According to DFT-PBEsol, trigonal Se (space group P3121) (remark: doubtful: it relaxed to a cell whose proportions differ from the given one's by over 8%) has a stiffness matrix element C33 of 103.9 GPa, a stiffness matrix element C44 of 38.51 GPa, a Hill-averaged Poisson ratio of 0.224, a longitudinal acoustic velocity (polycrystalline average) of 3.182 km/s, a transverse elastic wave velocity in the polycrystal of 1.897 km/s and a Debye temperature ΘD from the average sound velocity of 216.7 K. Experiment gives Se (P3121) a C33 of 74.1 GPa, a C44 of 14.9 GPa (hexagonal, single crystal, 300 K), a Poisson's ratio of 0.27 (trigonal, isotropic value calculated from elastic data), a longitudinal speed of sound of 3350 m/s (293 K) and a Debye temperature of 151.7 K (hexagonal, calorimetric, low-temperature limit, below 4 K). Experiment gives Se (amorphous) a transverse speed of sound of 0.96 km/s (290 K).